r²SCAN run on TaPd6Al (space group P4/mmm, tetragonal), neutral tantalum antisite on the aluminum site, simulation box of 32 atoms finished: density of states within about 0.4 eV of the Fermi level = 0.499 states/eV per atom
HSE06 run on Mn5Ge3 (space group Im-3m, cubic) finished: density of states within about 0.4 eV of the Fermi level = 0.431 states/eV per atom, spin polarisation near the Fermi level = -35.07 %, largest spin moment on one atom = 3.378 μB; vs lab value: Mn5Ge3 (P63/mcm): ordered moment = 3.32 μB (for Mn, roughly, the larger of two Mn sites, at 5 K, by neutron diffraction, on a powder)
r²SCAN run on LaScAl2 (space group P4/mmm, tetragonal), zinc replacing aluminum, doped with 25% zinc finished: density of states within about 0.4 eV of the Fermi level = 0.584 states/eV per atom
HSE06 run on Ti2Pt9In (space group P4/mmm, tetragonal), neutral platinum vacancy defect (site 3 of 4), simulation box of 24 atoms finished: density of states within about 0.4 eV of the Fermi level = 0.348 states/eV per atom